Ni3Sn (Pmmn)
functional: r²SCAN
volume per atom: 12.6 Å³/atom
experimental value: Ni3Sn (Fm-3m): volume 13.37 Å³/atom (diffraction)

tetragonal Ir<sub>4</sub>Rh<sub>3</sub> (I4/mmm, #139), (101)-oriented surface, 8.0 Å film
functional: vdW-DF2
electron work function: 5.28 eV

tetragonal BaMgAg (P4/nmm, #129), (100)-oriented surface, 11.7 Å film
functional: HSE12s
computed E<sub>gap</sub>: 0.00 eV

hexagonal Hf<sub>5</sub>TiTe<sub>6</sub> (P-62m, #189)
functional: r2SCAN-L
mean density of states in a window of roughly ±0.4 eV centred on E<sub>F</sub>: 0.284 states/eV per atom

monoclinic CaCr<sub>2</sub>Se<sub>4</sub> (P2/m, #10), substitutional sulfur impurity at the selenium site (4-fold site), 1 in 16
functional: r²SCAN
total magnetic moment per cell: 24 μB
maximum local spin moment: 3.089 μB

monoclinic YScPt<sub>2</sub> (P2<sub>1</sub>/m, #11), substitutional silver impurity at the platinum site (10-fold site), 1 in 16
functional: OFR2
mean density of states in a window of roughly ±0.4 eV centred on E<sub>F</sub>: 0.544 states/eV per atom

CaSnZn2O4 (Pmm2)
functional: MACE-MPA-0 (machine-learned potential)
volume per atom: 16.9 Å³/atom

orthorhombic VCr<sub>5</sub> (Cmmm, #65)
functional: r²SCAN
mean density of states in a window of roughly ±0.4 eV centred on E<sub>F</sub>: 0.562 states/eV per atom

tetragonal NbRh<sub>2</sub>Al<sub>3</sub> (P4/mmm, #123)
functional: OFR2
mean density of states in a window of roughly ±0.4 eV centred on E<sub>F</sub>: 0.379 states/eV per atom

rhombohedral Ag<sub>2</sub>CuAl<sub>2</sub> (R-3m, #166)
functional: GGA-PBEsol
lowest zone-centre optic mode frequency (negative when imaginary): 58.23 cm⁻¹

Ag5Sn (R32), Pb substituting for Sn, 25% Pb
functional: MVS
mean density of states in a window of roughly ±0.4 eV centred on E<sub>F</sub>: 0.272 states/eV per atom

In3Al3As4Sb2 (P2), Cd substituting for In (next to 2 As and 2 Sb), 1 in 6
functional: vdW-DF3-opt2
remark: doubtful: it includes the strain energy of another functional's geometry
substitution energy: 0.52 eV